Simulation summary

* NaCl-type gadolinium mononitride: DFT-LDA net magnetic moment 3.50 μB/atom; vs lab value: saturation moment per atom = 3.5 μB
* α-Ga2O3 (R-3c): HSEsol calculated band gap 4.44 eV; vs lab value: band gap = 5.1 eV (α, corundum)
* titanium tantalum silicide TiTaSi4 (F222), vanadium incorporated on the Ti sublattice, 1 in every 6 substituted: PET-OMat-S (machine-learned potential) substitution energy 0.37 eV
* scandium indium nitride Sc3InN4 (I4/mmm), neutral In-site vacancy (V_In), 32-atom supercell: DFT (PBE) (remark: doubtful) net spin moment of the cell 0.321 μB, largest spin moment on one atom 0.051 μB
* titanium niobium aluminum carbide TiNbAlC (P-6m2): DFT (PBEsol) density of states within about 0.2 eV of the Fermi level 0.340 states/eV per atom
* AgIn intermetallic (C2/m): WC density of states within about 0.2 eV of the Fermi level 0.323 states/eV per atom, mean Fermi velocity 12.13 10⁵ m/s
* Hf3S5Se (P3m1): HSE06@PBE calculated widest gap near the Fermi level 1.410 eV, calculated gap between filled and empty levels 1.410 eV; vs lab value: Hf3S5Se (alloy, P-3m1): band gap = 1.73 eV (300 K, optical absorption edge)
* 4H-tin(IV) sulfide, two-dimensional (2D) nanosheet, 3 ML: PBE+D3(BJ) hole mass (harmonic mean over directions) 1.980 m_e
* tantalum tungsten selenide TaWSe4, vanadium incorporated on the Ta sublattice in a sheet, 1 in every 6 substituted: r2SCAN meta-GGA (remark: doubtful: it includes the strain energy of another functional's geometry) substitution energy 0.23 eV
* fluorite-type titanium dihydride, (111)-oriented surface, slab thickness = 15.3 Å: r2SCAN meta-GGA work function 4.06 eV
* titanium tungsten tantalum carbide TiWTaC3 (P3m1), (11-20)-oriented surface, slab thickness = 9.2 Å: MACE-MPA-0 (machine-learned potential) surface energy 2.65 J/m2
* titanium vanadium carbide TiVC2 (P4/mmm), Sc incorporated on the Ti sublattice (Sc_Ti), 1 in every 8 substituted: DFT (PBEsol) density of states within about 0.4 eV of the Fermi level 0.391 states/eV per atom
* monoclinic indium(II) selenide, two-dimensional (2D) nanosheet, 3 ML: PBE+D3(BJ) electron affinity 4.09 eV; vs lab value: InSe (layered, R3m): electron affinity = 4.45 eV (few layers)
* Mg5Au intermetallic (R32): DFT (PBE) (remark: doubtful) density of states within about 0.4 eV of the Fermi level 0.333 states/eV per atom
* Ru2Ni intermetallic (P-3m1), (11-20)-oriented surface, slab thickness = 6.6 Å: DFT (PBE) density of states within about 0.2 eV of the Fermi level 1.421 states/eV per atom
* ScAsSe2Te (R3m): PET-OMat-S+D3(BJ) (machine-learned potential) volume 24.0 Å³/atom
* MoSeS (P-3m1): r2SCAN meta-GGA calculated widest gap near the Fermi level 0.657 eV, calculated gap between filled and empty levels 0.657 eV; vs lab value: MoSeS (P3m1): band gap = 1.96 eV (film, 1 layer, 13 K, scanning tunnelling spectroscopy)
* gallium aluminum selenide GaAlSe3 (Cm), (010)-oriented surface, slab thickness = 5.7 Å: DFT (PBEsol) ionization energy 5.37 eV
* Ge2SSe (P21/m), two-dimensional (2D) nanosheet, 1L nanosheet: DFT-LDA (remark: doubtful: it includes the strain energy of another functional's geometry) formation energy -0.17 eV/atom
* α-lithium gallium oxide, (11-20)-oriented surface, slab thickness = 7.2 Å: DFT-LDA ionization energy 6.08 eV
* thortveitite-type magnesium diarsenate, Si incorporated on the As sublattice (Si_As), 1 in every 6 substituted: DFT-LDA net spin moment of the cell 1 μB, largest spin moment on one atom 0.330 μB
* Pt3Cu (Pmmm), (110) surface, 6.8 Å film: DFT (PBE) work function 5.57 eV
* Zr2Si3Ge (C2), (100)-oriented surface, slab thickness = 4.5 Å: DFT (PBE) density of states within about 0.2 eV of the Fermi level 0.594 states/eV per atom
* ThZn4 (I4/mmm), neutral C interstitial, under -1.5% of biaxial strain in the (001) plane, 25-atom cell, Th-rich: AM05 (remark: doubtful: it includes the strain energy of another functional's geometry) formation energy 1.63 eV